Calculated properties

A nanosheet of TiPt$_2$S$_2$Se$_4$ (uniaxial strain ε$_{xx}$ = +2%, x ∥ shortest lattice vector) was studied in r2SCAN meta-GGA (remark: doubtful: the k-points may have missed a band edge, or a crossing of bands), where its electron band mass equals 1.10 mₑ. Within r2SCAN meta-GGA, anti-CdCl2-type Cs$_2$O is found to have a directionally averaged hole effective mass (harmonic mean) of 2.436 mₑ. TaWNb intermetallic [P3m1] was studied in r2SCAN meta-GGA (remark: doubtful: it includes the strain energy of another functional's geometry), where its formation energy per atom equals 0.34 eV atom⁻¹. Within DFT (PBE), BaCd2P2 [P-3m1] (+0.8% biaxial strain in the (0001) plane) (remark: doubtful) is found to have a static dielectric constant ε$_0$ of 24.7. ordered Sn$_{0.5}$Si$_{0.5}$O$_2$ [Cmmm] (uniaxial strain ∥ [100]: +0.5%) was studied in DFT-LDA, where its V/N equals 9.7 Å3/atom. MgCd [Fd-3m] (on the lattice of LiCd) was studied in DFT (PBEsol) (remark: without LO-TO splitting), where its highest phonon wavenumber at q = 0 (without LO–TO splitting) equals 277 cm⁻¹. Within SevenNet-l3i5 (machine-learned potential), TeSiO4 [Cmmm] is found to have a V/N of 11.0 Å3/atom. barium tantalum zirconium oxide (Ba$_2$TaZrO$_6$) [P4/mmm] was studied in MACE-MPA-0 (machine-learned potential) (remark: without LO-TO splitting), where its highest phonon wavenumber at q = 0 (without LO–TO splitting) equals 520 cm⁻¹. Within r2SCAN meta-GGA, W$_2$GeSiO$_8$ [Pmmm] (sheared by +2.25% between the [001] and [100] axes) is found to have an electronic DOS in a window of about ±0.4 eV centered on the Fermi energy of 0.307 states/eV per atom. Within MACE-MPA-0 (machine-learned potential), gallium niobium oxide (GaNbO$_4$) [Cmmm] is found to have a compression modulus of 174 GPa. barium strontium ruthenium oxide (BaSrRu$_2$O$_6$) [P4/mmm] was studied in DFT (PBE), where its formation energy per atom equals -1.78 eV atom⁻¹. Within DFT (PBE), GeHf$_2$N$_4$ [Pm] is found to have a V/N of 15.3 Å3/atom. LiPd intermetallic [P$\bar{6}$m2] ((10$\bar{1}$0) in-plane biaxial strain of +3%) was studied in DFT (PBEsol) (remark: without LO-TO splitting), where its highest phonon wavenumber at q = 0 (without LO–TO splitting) equals 370 cm⁻¹. rocksalt NaBr [Fm$\bar{3}$m] ((001) in-plane biaxial strain of -1.2%) was studied in LAK, where its directionally averaged hole effective mass (harmonic mean) equals 1.014 mₑ, its E$_{strained}$ − E$_{unstrained}$ equals 1.757 meV/atom and its mean in-plane normal stress in the tension-positive convention equals -0.859 GPa. Ge$_2$SbGaTe$_5$ [P3m1] was studied in DFT (PBE), where its electronic DOS in a window of about ±0.2 eV centered on the Fermi energy equals 0.281 states/eV per atom. willemite-II Si$_3$N$_4$ ((111)-plane biaxial strain: +1%, cell clamped out of plane) was studied in SevenNet-l3i5+D3(BJ) (machine-learned potential), where its E$_{strained}$ − E$_{unstrained}$ equals 3.887 meV/atom and its mean in-plane normal stress in the tension-positive convention equals 6.370 GPa. When V2O5 (Pmmn) is measured, the volume is 12.91 Å³/atom (diffraction). Within PET-OMat-S (machine-learned potential), shcherbinaite (V$_2$O$_5$) (remark: doubtful: it relaxed to a cell whose proportions differ from the given one's by over 8%) is found to have a V/N of 14.1 Å3/atom. Within revPBE+SOC, rock-salt ZrN [Fm-3m] (+1% biaxial strain in the (001) plane) is found to have an electronic DOS in a window of about ±0.2 eV centered on the Fermi energy of 0.348 states/eV per atom and a mean Fermi velocity ⟨v$_F$⟩ of 9.754 10⁵ m/s. YAg$_2$ intermetallic [P6/mmm] (at the lattice parameters of YGa$_2$) was studied in DFT-LDA, where its electronic DOS in a window of about ±0.2 eV centered on the Fermi energy equals 0.677 states/eV per atom and its mean Fermi velocity ⟨v$_F$⟩ equals 5.079 10⁵ m/s. Within PET-OMat-S (machine-learned potential), Co$_3$Ge$_2$Se$_2$ [R$\bar{3}$m] (uniaxial strain ∥ [0001]: -2.4%) is found to have a V/N of 14.9 Å3/atom. Within DFT (PBEsol), magnesium mercury zinc selenide (MgHgZnSe$_3$) [P3m1] is found to have a mass per unit volume of 7.069 g cm⁻³, a mean nearest-neighbour distance of 2.708 angstrom, a cell length a of 3.872 angstrom, a c lattice constant of 9.541 angstrom and a ⟨d$_{NN}$⟩ (Se site, 6-fold coordination) of 2.745 angstrom. Within r2SCAN meta-GGA, ordered Cd$_{0.5}$Zn$_{0.5}$O [Pmc2$_1$] is found to have a calculated smallest direct gap of 0.427 eV. ordered Sn$_{0.1}$Si$_{0.4}$Ge$_{0.5}$ [Cm] ((010) in-plane biaxial strain of +2.4%) was studied in GFN1-xTB (tight binding), where its E$_{strained}$ − E$_{unstrained}$ equals 11.59 meV/atom and its mean in-plane normal stress in the tension-positive convention equals 3.157 GPa. Within r2SCAN meta-GGA, InGa$_2$PAs$_2$ [P3m1] is found to have a θ$_D$ from elastic constants of 327.0 K. Au [I4/mmm] was studied in DFT-LDA, where its electronic DOS in a window of about ±0.2 eV centered on the Fermi energy equals 0.282 states/eV per atom, its mean Fermi velocity ⟨v$_F$⟩ equals 13.93 10⁵ m/s, its C11 equals 182.0 GPa, its C12 equals 188.0 GPa, its C13 equals 191.0 GPa and its C33 equals 230.4 GPa. Within DFT (PBEsol), cobalt zirconium nickel silicide (CoZr$_3$Ni$_2$Si$_3$) [P3m1] is found to have an electronic DOS in a window of about ±0.2 eV centered on the Fermi energy of 0.564 states/eV per atom. strontium zirconium titanium oxide (Sr$_2$ZrTiO$_6$) [Pmm2] was studied in mBJ (remark: doubtful), where its directionally averaged hole effective mass (harmonic mean) equals 1.614 mₑ. SnSi3Ge4 [Amm2] (+1.2% uniaxial strain along [010]) was studied in MACE-MPA-0 (machine-learned potential), where its V/N equals 23.5 Å3/atom. ordered NiGe$_{0.125}$Si$_{0.875}$ [R3] was studied in DFT (PBE), where its mass per unit volume equals 6.521 g cm⁻³, its mean nearest-neighbour distance equals 2.377 angstrom, its cell length a equals 6.417 angstrom, its c lattice constant equals 15.83 angstrom and its ⟨d$_{NN}$⟩ (Ni site, 13-fold coordination) equals 2.605 angstrom. GeGa$_2$Te$_4$ [R$\bar{3}$m] (at a pressure of 3 GPa) was studied in r²SCAN+D3(BJ), where its calculated VBM–CBM gap equals 0.00 eV. TaWMo2Se8 [P-6m2] was studied in GFN1-xTB (tight binding), where its electronic DOS in a window of about ±0.4 eV centered on the Fermi energy equals 0.292 states/eV per atom. Sb$_2$O$_5$ [P2$_1$/c] ((100) in-plane biaxial strain of +0.8%) was studied in HSE06 hybrid DFT, where its calculated smallest direct gap equals 1.818 eV.